Al2NiY (Cmcm)
functional: r2SCAN0
E_f: -0.69 eV per atom

KCu3S2 (C2/m)
functional: DFT-HSE06
E_f: -0.61 eV per atom

eta-carbide-type Ni2OTi4
functional: r2SCAN+D3
E_f: -1.16 eV per atom

CsCl-type RuSc
functional: revPBE+D3
E_f: -0.57 eV per atom
experiment: formation enthalpy = -89 kJ/mol (powder, direct synthesis calorimetry)

wolframite-type MnMoO4 (P2/c)
functional: BLYP
E_f: -1.99 eV per atom
experiment: MnMoO4 (C2/m): formation enthalpy = -2.101 eV/atom (298 K)

Ag2RbS4Sb (P3_221)
functional: r2SCANh
E_f: -0.53 eV per atom

eitelite C2MgNa2O6
functional: vdW-DF3-opt2
E_f: -2.02 eV per atom

LuN (Fm-3m)
functional: vdW-DF3-opt2
E_f: -2.00 eV per atom
experiment: formation enthalpy = -1.57 eV/atom (NaCl type)